{"compound": "RbLaSe2", "space_group": "R-3m", "method": "WC", "remark": "doubtful: it includes the strain energy of another functional's geometry", "enthalpy of formation [eV per atom]": -1.8}
{"compound": "Ni₃Pt₂", "space_group": "I4/mmm", "method": "HSE06", "remark": "doubtful: it includes the strain energy of another functional's geometry", "enthalpy of formation [eV per atom]": -0.2}
{"compound": "GaHf₂C", "space_group": "P6₃/mmc", "method": "r²SCAN", "enthalpy of formation [eV per atom]": -0.9}
{"compound": "ordered GeSn₀.₅Si₀.₅C₃", "space_group": "Cm", "method": "MS2", "remark": "doubtful: it includes the strain energy of another functional's geometry", "enthalpy of formation [eV per atom]": 0.8}
{"compound": "InCu₅", "space_group": "P6̄2m", "method": "MACE-MPA-0 (machine-learned potential)", "enthalpy of formation [eV per atom]": 0.0}
{"compound": "AgZnGa", "space_group": "I4mm", "method": "HSE06", "remark": "doubtful: it includes the strain energy of another functional's geometry", "enthalpy of formation [eV per atom]": 0.0}
{"compound": "Mn2Rh3Ge", "space_group": "P-3m1", "method": "PBEsol", "enthalpy of formation [eV per atom]": -0.3}
{"compound": "Ge₂Sb₃O₁₀", "space_group": "C2/m", "method": "SevenNet-l3i5 (machine-learned potential)", "enthalpy of formation [eV per atom]": -1.3}
{"compound": "Sn₃AsTe₂", "space_group": "I4/mmm", "method": "HSE06", "remark": "doubtful: it includes the strain energy of another functional's geometry", "enthalpy of formation [eV per atom]": -0.1}
{"compound": "Ca6Pd2Ge", "space_group": "P-62m", "method": "HSE06", "remark": "doubtful: it includes the strain energy of another functional's geometry", "enthalpy of formation [eV per atom]": -0.5}
{"compound": "CuY₂La", "space_group": "P4/mmm", "method": "HSE06", "remark": "doubtful: it includes the strain energy of another functional's geometry", "enthalpy of formation [eV per atom]": -0.1}
{"compound": "corundum-type vanadium sesquioxide", "space_group": "R3̄c", "method": "r²SCAN", "enthalpy of formation [eV per atom]": -2.7, "lab value": "formation enthalpy -1219 kJ/mol (298 K, Kubaschewski thermochemical tables)"}
{"compound": "YCu4P2", "space_group": "P42/mnm", "method": "PBEsol", "enthalpy of formation [eV per atom]": -0.6}
{"compound": "Ga₂LaGe₂", "space_group": "P3̄m1", "method": "PBEsol", "enthalpy of formation [eV per atom]": -0.5}
{"compound": "Nb3V2Ru3", "space_group": "Amm2", "method": "PET-OMat-S (machine-learned potential)", "enthalpy of formation [eV per atom]": -0.2}
{"compound": "Ir₂SnO₆", "space_group": "C2/m", "method": "rev-vdW-DF2", "enthalpy of formation [eV per atom]": -1.0}
{"compound": "ordered CaHf₀.₅Zr₁.₅Ir₂", "space_group": "C222", "method": "PBEsol", "enthalpy of formation [eV per atom]": -0.7}
{"compound": "BeCd3Te3Se", "space_group": "R3m", "method": "PET-MAD-S 1.6 (machine-learned potential)", "enthalpy of formation [eV per atom]": -0.6}
{"compound": "ordered Mo₀.₇₅W₀.₂₅Se₁.₅S₀.₅", "space_group": "Cm", "method": "r2SCAN+D3(BJ)", "enthalpy of formation [eV per atom]": -0.8}
{"compound": "ordered GaTa₀.₂₅Nb₀.₇₅O₄", "space_group": "C2", "method": "HSE06", "enthalpy of formation [eV per atom]": -2.5}
{"compound": "CoFe₄Mn₂", "space_group": "R3m", "method": "PBEsol", "remark": "doubtful", "enthalpy of formation [eV per atom]": 0.0}
{"compound": "SnLiRbBrCl₅", "space_group": "P1", "method": "SevenNet-l3i5+D3(BJ) (machine-learned potential)", "enthalpy of formation [eV per atom]": -1.5}
{"compound": "RhZrAs", "space_group": "F4̄3m", "method": "LDA", "remark": "doubtful: it includes the strain energy of another functional's geometry", "enthalpy of formation [eV per atom]": -1.0}
{"compound": "Ta₂Hf₂C₃", "space_group": "C2/m", "method": "PET-OMAD-S (machine-learned potential)", "enthalpy of formation [eV per atom]": -0.9}
{"compound": "MnRu2Al5", "space_group": "I4/mmm", "method": "PET-OMat-S (machine-learned potential)", "enthalpy of formation [eV per atom]": -0.5}
{"compound": "ordered In₀.₅Ga₀.₅BAs₂", "space_group": "P1", "method": "PBEsol", "remark": "doubtful: it relaxed to a cell whose proportions differ from the given one's by over 8%", "enthalpy of formation [eV per atom]": 0.0}
{"compound": "BiTe2", "space_group": "C2/m", "method": "PBEsol+D3(BJ)", "remark": "doubtful: it includes the strain energy of another functional's geometry", "enthalpy of formation [eV per atom]": -0.1}
{"compound": "CoIr₃Ni₃Ru₅", "space_group": "Imm2", "method": "r²SCAN", "enthalpy of formation [eV per atom]": 0.1}
{"compound": "Ca₂Sr₃Ba₄", "space_group": "C2/m", "method": "r2SCAN+SOC", "enthalpy of formation [eV per atom]": 0.0}
{"compound": "CdSbO3", "space_group": "R3", "method": "PBEsol", "enthalpy of formation [eV per atom]": -1.2}
{"compound": "Pd8CuGe2", "space_group": "Immm", "method": "PBEsol", "enthalpy of formation [eV per atom]": -0.3}
{"compound": "CaIrO4", "space_group": "P21/c", "method": "r2SCAN+D3(BJ)-ATM", "remark": "doubtful: it includes the strain energy of another functional's geometry", "enthalpy of formation [eV per atom]": -1.6}